First-principles data

SnSiO4 in C2 / PBEsol / cell volume per atom: 17.8 Å^3/atom
rutile (titanium dioxide), (101) slab, 9.9 Å thick film / PBEsol / ionisation energy: 6.75 eV [measured: TiO2 (P42/mnm): ionisation energy = 8 eV ((110) face)]
B2 cobalt aluminide(110) in Pm-3m, cubic, 6.0 Å thick film / PBE / specific surface energy: 2.18 J/m^2
Ni1 Ru1 Si4(101) in P4/mmm, tetragonal, 6.4 Å thick film / PBEsol / near-Fermi-level density of states (DOS, window half-width ≈ 0.2 eV): 0.422 states/eV per atom
TiPtSi2 in P21/m, (010) surface, 7.4 Å film / PBEsol / near-Fermi-level density of states (DOS, window half-width ≈ 0.2 eV): 0.794 states/eV per atom
HP3-silicon disulfide(110), 10.0 Å thick film / PBE / average distance from each atom to its closest neighbor: 2.095 Å / film thickness (nucleus to nucleus): 9.822 Å / minimum distance between any two atoms: 1.953 Å
monoclinic cobalt monogermanide(100), 11.6 Å thick film / PBEsol (remark: doubtful: it includes the strain energy of another functional's geometry) / specific surface energy: 2.08 J/m^2
Al1 F8 Ga1 Na2 in Amm2, orthorhombic / r2SCAN / cell volume per atom: 12.4 Å^3/atom